Calculated properties

Calculations on NiHI (space group P63/mmc) with GGA-PBEsol (remark: without LO-TO splitting) yield a highest-frequency Γ mode without LO–TO splitting of 1932 1/cm.
Calculations on GaAs (space group F-43m) (lattice parameters set to GaP values) with GGA-PBE (remark: without LO-TO splitting) yield a highest-frequency Γ mode without LO–TO splitting of 294 1/cm. In experiments on unstrained GaAs (F-43m), the highest zone-centre phonon is 269.1 cm⁻¹ (polycrystal, 295 K, micro-Raman).
Calculations on orthorhombic CrB with PET-OMat-S (machine-learned potential) (remark: without LO-TO splitting) yield a highest-frequency Γ mode without LO–TO splitting of 823 1/cm.
Calculations on LiPF6 (space group R-3) (+1% biaxial strain in the (0001) plane) with GGA-PBE (remark: without LO-TO splitting) yield a highest-frequency Γ mode without LO–TO splitting of 769 1/cm.
Calculations on YIn4N5 (space group I4/mmm) (lattice parameters set to YSc4N5 values) with GGA-PBEsol (remark: without LO-TO splitting) yield a highest-frequency Γ mode without LO–TO splitting of 619 1/cm.
Calculations on SnGe2SiO8 (space group Cmmm) (-1.5% uniaxial strain along [100], other dimensions held) with GGA-PBEsol (remark: without LO-TO splitting) yield a highest-frequency Γ mode without LO–TO splitting of 847 1/cm.
With PBE+D3(BJ), we obtain for HfSSe (space group P3m1) (-1.5% [0001] uniaxial strain) (remark: without LO-TO splitting) a highest-frequency Γ mode without LO–TO splitting of 304 1/cm.
With PBE+D4, we obtain for MgI2 (space group R-3m) (-1.6% biaxial strain in the (0001) plane) (remark: without LO-TO splitting) a highest-frequency Γ mode without LO–TO splitting of 276 1/cm.